Computed values

| compound | symmetry | system | functional | computed band gap [eV] | lab value |
|---|---|---|---|---|---|
| ordered CdGeAs0.5PSb0.5 | #5 | - | HSE06 | 0.84 | - |
| Cu2GeSSe2 | #36 | - | HSE06 | 1.12 | - |
| K4H4TeS3 | #1 | - | HSE06 | 2.08 | - |
| GaAlNAs | #156 | at 3 GPa | TM | 0.00 | - |
| NiAg2SnTe4 | #121 | - | PBEsol+DMFT | 0.00 | - |
| SiC | P3m1 | +3% biaxial strain in the (11-20) plane, other dimensions held | HSEsol | 2.35 | unstrained SiC (6H, P63mc): band gap = 3.0 eV (298 K) |
| stannite-type copper cadmium tin sulfide | - | -1.2% uniaxial strain along [001] | r2SCAN | 0.27 | unstrained Cu2CdSnS4 (I-42m): band gap = 1.45 eV |
| Pt3TeS2Se3 | #8 | - | HSE06+D3(BJ) | 0.00 | - |
| SbRh3 | Pm-3m | - | OFR2 | 0.00 | - |
| TiAgAl2 | #123 | - | LDA | 0.00 | - |
| NaGaS2 | #164 | - | HSE06 | 2.57 | - |
| L12 TiCo3 | Pm-3m | - | PBEsol+DMFT | 0.00 | - |
| InGa2P3 | #119 | +1.5% biaxial strain in the (001) plane | HSEsol | 1.84 | - |
| BaCaPCl | R3m | - | ωB97X | 6.56 | - |
| Ba2SnPbO6 | #12 | - | GW (G₀W₀@r2SCAN) | 1.32 | - |
| SnGeTiO6 | #149 | on the lattice of SnGeSiO6 | HSE06 | 4.74 | - |
| Sc3HfZr2Ni6 | #12 | +1% biaxial strain in the (001) plane | r2SCAN+rVV10 | 0.00 | - |
| CuBC4N4 | P-43m | +1.2% biaxial strain in the (111) plane | HSE06 | 4.82 | - |
| Cd5Hg2S6Se | Imm2 | -1% uniaxial strain along [100] | r2SCAN | 0.64 | - |
| NaCaAt3 | #194 | at 3 GPa | WC | 1.43 | - |
| Zr2Te | #164 | - | HSE06 | 0.00 | - |
| Cr4Ru | I4/m | +2% biaxial strain in the (001) plane, other dimensions held | MS-PBEl | 0.00 | - |
| Ag2B2TeS2Se | C2 | - | GLLB-SC | 1.90 | - |
| Ti3VSi4 | Pmmm | - | LDA | 0.00 | - |